Computed values

* AuLaH4 (space group Cmmm, #65), P = 4.5 GPa: DFT (r2SCAN) N(E) within ~0.2 eV of EF 0.079 states/eV per atom
* delta-TaN (space group Fm-3m): DFT (r2SCAN) N(E) within ~0.2 eV of EF 0.362 states/eV per atom, avg. Fermi velocity vF 10.53 10⁵ m/s
* GeSi2N4 (space group R3m), at 16 GPa: TPSS mean atomic volume 8.4 Å³ per atom
* ordered W0.5Mo0.5Se1.75Te0.25 (space group Pm, #6), -1.5% biaxial strain parallel to (100): GFN1-xTB (tight binding) (remark: doubtful: it relaxed to a cell whose proportions differ from the given one's by over 8%) directionally averaged hole effective mass (harmonic mean) 1.003 m_e, strain energy 4.421 meV atom⁻¹, average in-plane stress (tensile positive) -2.566 GPa
* InGa5As5Sb (space group P3m1): hybrid DFT (HSE06) theoretical smallest direct gap 0.454 eV
* NiFe (space group Pm-3m, #221): DFT (r2SCAN) net spin moment 1.89 Bohr magnetons per atom; vs measured: Fe0.5Ni0.5 (alloy, Fm-3m): saturation moment per atom 1.69 μB (experimental value quoted from Swartzendruber et al.)
* Be3Ti (space group R-3m, #166), +2.4% axial strain in the [11-20] direction: DFT-PBEsol mean atomic volume 10.2 Å³ per atom
* CuInTe2 (space group I-42d), +1.5% biaxial strain in the (100) plane, other dimensions held: DFT-PBEsol mean nearest-neighbour (NN) spacing 2.647 Å, d_min(In–first shell) 2.843 Å, distance from In to its farthest first-shell neighbor 2.843 Å
* ordered LiTa0.5Nb0.5O3 (space group C2, #5), (001) plane strained biaxially by -4.5%, remaining dimensions unchanged: DFT-PBE mean nearest-neighbour (NN) spacing 1.955 Å, d_min(Nb–first shell) 1.943 Å, distance from Nb to its farthest first-shell neighbor 2.024 Å
* GeSi2O6 (space group C2, #5), +0.8% axial strain in the [001] direction: DFT (LDA) electron effective mass 0.59 m_e
* ordered Ta0.5Nb0.5C (space group P-3m1, #164): DFT-PBEsol (remark: doubtful: it includes the strain energy of another functional's geometry) E_f -0.66 eV per atom
* LuHfNO2 (space group Pmma, #51): DFT (r2SCAN) mass density 9.942 g/cc, mean nearest-neighbour (NN) spacing 2.072 Å, unit-cell edge length a 5.903 Å, b lattice parameter 3.823 Å, lattice parameter c 5.912 Å, first-shell ⟨d⟩ at the Lu site 2.163 Å
* FeTaO2Se2 (space group P2/m, #10), -0.75% axial strain in the [001] direction: DFT-PBEsol N(E) within ~0.4 eV of EF 0.522 states/eV per atom, maximum spin magnetic moment on a single atom 3.075 μB, strain energy 0.291 meV atom⁻¹, uniaxial stress (+ tensile, − compressive) -0.730 GPa
* Cu2NiSn (space group F-43m, #216): DFT-PBEsol N(E) within ~0.2 eV of EF 0.369 states/eV per atom, avg. Fermi velocity vF 8.733 10⁵ m/s
* ordered Na0.5Li0.5Ta0.5Nb0.5O3 (space group R3, #146), +0.5% axial strain in the [1-100] direction: RPBE directionally averaged hole effective mass (harmonic mean) 3.506 m_e
* RuNiGe2 (space group Pmc21, #26): DFT (r2SCAN) (remark: doubtful: it includes the strain energy of another functional's geometry) E_f -0.26 eV per atom
* Sn3S4Se2 (space group Cm), -2.25% biaxial strain in the (001) plane, other dimensions held: HSE06@PBE theoretical band gap Eg 1.45 eV
* Sn2AsBr (space group Amm2), at 1.5 GPa: rVV10 (remark: doubtful) N(E) within ~0.2 eV of EF 0.142 states/eV per atom
* β-InSe (space group P63/mmc), +1.5% biaxial strain in the (0001) plane: MACE-MPA-0+D3(BJ) (machine-learned potential) (remark: without LO-TO splitting) top zone-centre optical mode 214 cm-1; vs measured: unstrained InSe (P63/mmc): highest zone-centre phonon 227 cm⁻¹ (micro-Raman at room temperature)
* HfWO4 (space group Pc, #7), +1% biaxial strain parallel to (001): MACE-MPA-0 (machine-learned potential) mean atomic volume 11.8 Å³ per atom
* WAlN2 (space group P3m1, #156), -1.2% biaxial strain parallel to (0001): DFT (r2SCAN) N(E) within ~0.2 eV of EF 0.641 states/eV per atom, avg. Fermi velocity vF 2.437 10⁵ m/s, strain energy 5.089 meV atom⁻¹, average in-plane stress (tensile positive) -6.250 GPa
* C15 TaV2 (space group Fd-3m, #227), +1.5% axial strain in the [001] direction: DFT-PBE strain energy 1.188 meV atom⁻¹, uniaxial stress (+ tensile, − compressive) 1.948 GPa
* Ni2RuCuAl2 (space group P-4m2), at 5 GPa: TPSS N(E) within ~0.2 eV of EF 0.789 states/eV per atom
* KNaFeF4 (space group I4mm), at 9 GPa: PBE0 theoretical band gap Eg 4.34 eV
* 4H-zinc sulfide, initialized in form 2 of P63mc: DFT-PBEsol energy relative to the P63mc (form 1) phase 0.22 meV atom⁻¹
* Be3HgS2Te2 (space group R3m, #160): vdW-DF-cx E_f -0.42 eV per atom
* zircon-type ZrSiO4: PET-OMAD-S (machine-learned potential) mean atomic volume 10.9 Å³ per atom; vs measured: volume 10.94 Å³/atom (diffraction)
* double perovskite Cs2CuBiCl6, P = 8 GPa: SevenNet-l3i5 (machine-learned potential) lowest zone-center optical phonon frequency (negative if imaginary) 33.24 cm-1
* TlCoTiF7 (space group Cmcm, #63): PBE+U unit-cell edge length a 6.378 Å, b lattice parameter 10.80 Å, lattice parameter c 8.101 Å
* Rb2PdAgF6 (space group I4/mmm), -2% uniaxial strain along [001]: DFT (r2SCAN) N(E) within ~0.2 eV of EF 0.322 states/eV per atom, strain energy 0.950 meV atom⁻¹, uniaxial stress (+ tensile, − compressive) -0.662 GPa
* Ta3Ag3Sn2 (space group P4mm, #99), constrained to the Zr3Ag3Sn2 lattice: DFT-PBE theoretical band gap Eg 0.00 eV
* ordered Sn0.2Ge0.8 (space group I-4m2, #119), +2.25% [100]/[001] shear strain: DFT-PBE N(E) within ~0.2 eV of EF 0.068 states/eV per atom, strain energy 1.667 meV atom⁻¹, shear stress τ 0.926 GPa